NiAuSn (space group I4/mmm, tetragonal)
functional: vdW-DF3-opt1
density of states within about 0.2 eV of the Fermi level: 0.662 states/eV per atom

Sr$_{2}$CaO$_{2}$ClBr (space group I4mm, tetragonal)
functional: HSE06 hybrid DFT
calculated smallest direct gap: 4.649 eV

SiSn (space group P6$_{3}$mc, hexagonal), -1.5% biaxial strain in the (0001) plane, other dimensions held
functional: MACE-MPA-0 (machine-learned potential)
energy relative to the unstrained cell: 6.422 meV/atom
mean in-plane stress, positive in tension: -2.627 GPa

SrLiSb (space group P$\bar{6}$m2, hexagonal)
functional: PET-OMat-S (machine-learned potential)
shear modulus (Hill average): 20.77 GPa
Young's modulus (Hill average): 50.91 GPa
elastic constant C11: 71.95 GPa
elastic constant C12: 17.23 GPa
elastic constant C13: 10.09 GPa
elastic constant C33: 61.27 GPa

B2 TiRu
functional: optB86b-vdW
volume: 14.3 Å³/atom
experimental value: volume 14.47 Å³/atom (diffraction)

Re$_{3}$Se$_{4}$Te$_{2}$ (space group P$\bar{3}$m1, trigonal)
functional: r2SCAN+rVV10
formation energy: 0.08 eV/atom

TaCu2Al (space group Fm-3m)
functional: EAM (force field)
remark: without LO-TO splitting
highest zone-center phonon frequency: 245 cm-1

La$_{3}$Tl$_{2}$Ga (space group P$\bar{3}$m1, trigonal)
functional: GGA-PBEsol
remark: doubtful: it relaxed to a cell whose proportions differ from the given one's by over 8%
volume: 28.7 Å³/atom

Mg$_{3}$ZnS$_{4}$ (space group P$\bar{4}$3m, cubic)
functional: r2SCAN meta-GGA
formation energy: -1.49 eV/atom

YCu$_{4}$Zn$_{2}$ (space group I4/mmm, tetragonal)
functional: DFT-LDA
formation energy: -0.25 eV/atom

BaSr$_{5}$SPo$_{3}$Te$_{2}$ (space group Cm, monoclinic)
functional: HSE06 hybrid DFT
mean distance from the Po site to its 6 nearest neighbours: 3.422 Å

Sc$_{2}$ZrN$_{3}$ (space group Immm, orthorhombic), -1.5% uniaxial strain along [010], other dimensions held
functional: HSE06 hybrid DFT
density of states within about 0.2 eV of the Fermi level: 0.155 states/eV per atom
energy relative to the unstrained cell: 4.180 meV/atom
uniaxial stress, positive in tension: -8.017 GPa